Simulation summary

Compound, Symmetry, Case, Method, Remark, Result, measured
monoclinic ZrSe2, "P21/c, #14", -, HSE06, -, theoretical smallest direct gap 1.272 eV, ZrSe2 (P-3m1): smallest direct gap 1.61 eV
monoclinic Zr2Sn2S7Se, "Cm, #8", -, r2SCAN, -, lattice constant a 12.91 Å; lattice constant b 7.426 Å; lattice constant c 7.388 Å, -
γ-MoC, P-6m2, "(11-20) surface, 8.7 Å film", AM05, doubtful: it includes the strain energy of another functional's geometry, surface energy 3.6 J/m², -
(110) tetragonal WGeSi surface, "I4mm, #107", 4.6 Å film, revPBE, -, work function 4.6 eV, -
orthorhombic W2C, "Pbcn, #60", -, r²SCAN+SOC, doubtful: it includes the strain energy of another functional's geometry, energy of formation 0.0 eV per atom, W2C (P-3m1): formation enthalpy -26.4 kJ/mol (298 K)
hcp Cd, P63/mmc, -, PET-MAD-S 1.6 (machine-learned potential), -, volume 22 Å³ per atom, volume 21.59 Å³/atom (diffraction)
CaCdAsBr, P-6m2, "(11-20) surface, 7.2 Å film", HSE06, -, ionization potential 5.0 eV, -
tetragonal Cs5Sr2Bi2Sb, "I4mm, #107", -, PET-OMat-S+D3(BJ) (machine-learned potential), -, transverse speed of sound in a polycrystal 1.315 km/s; elastic Debye temperature 118.8 K, -
(100) tetragonal RuPdNiSi6 surface, "I4mm, #107", 5.9 Å film, PBEsol, -, work function 4.9 eV, -
tetragonal WMo3, "P4/mmm, #123", "substitutional niobium on the tungsten site, under +1.5% of biaxial strain in the (001) plane, 12.5% Nb", PBEsol, -, density of states within about 0.4 eV of the Fermi level 0.584 states/eV per atom, -
rhombohedral Mg2Zn3Te5, "R3m, #160", "substitutional phosphorus on the tellurium site (site 4 of 5), 1 in 20", PBEsol, -, theoretical widest gap near the Fermi level 1.403 eV; theoretical gap between filled and empty levels 0.000 eV, -
rhombohedral LiInAg6O4, "R-3m, #166", -, r2SCAN, -, volume 18 Å³ per atom, -
(010) orthorhombic CoNiSi2 surface, "Pmn21, #31", 15.5 Å film, r2SCAN, doubtful: it includes the strain energy of another functional's geometry, surface energy 2.8 J/m², -
hexagonal Ba3C, "P63/mcm, #193", "substitutional zirconium on the barium site, 5.56% Zr", PBE, -, lattice constant c 7.235 Å; mean distance from the doped site to its 2 nearest neighbours 2.079 Å; change in volume per atom -3.595 %, -
C, Fd-3m, "F substituting for C, 1 in 32", RPBE, -, net spin moment of the cell 1 μB; largest spin moment on one atom 0.200 μB, -
trigonal B6N3Sb2P, "P31m, #157", -, PET-OMAD-S (machine-learned potential), -, highest zone-centre vibration of the computed cell 931.3 cm⁻¹, -
(010) monoclinic BaSnS2 surface, "P21/c, #14", 18.1 Å film, r2SCAN, -, surface energy 0.2 J/m², -
monoclinic Al3P2As, "Cm, #8", -, PBE, -, hole mass (harmonic mean over directions) 0.378 m_e, -
orthorhombic MgZnSiO4, "I212121, #24", -, LDA, doubtful, hole mass (harmonic mean over directions) 3.040 m_e, -
TaW6, C2/m, -, SevenNet-0 (machine-learned potential), -, bulk modulus 286 GPa, -
Fe2Ni, -, "(10-10) film, about 10 Å thick ({211} on the underlying cubic axes), with Ru for the outermost Fe", LDA, -, density of states within about 0.2 eV of the Fermi level 1.575 states/eV per atom; spin polarisation near the Fermi level -7.28 %; largest spin moment on one atom 2.319 μB, -
(001) Ni surface, -, 6.9 Å film, PBEsol, -, mean distance to the nearest neighbour 2.406 Å; distance between the film's outermost nuclei 5.100 Å; shortest distance between two atoms 2.406 Å, -
ScInN2, -, "(11-20) film, about 8 Å thick ({110} on the underlying cubic axes), with P for the outermost N", PBEsol, -, density of states within about 0.2 eV of the Fermi level 0.350 states/eV per atom, -
β-Si3N4, "P63/m, #176", "substitutional oxygen on the nitrogen site (site 1 of 2), 1 in 16", MACE-MPA-0+D3(BJ) (machine-learned potential), -, substitution energy -1.9 eV, -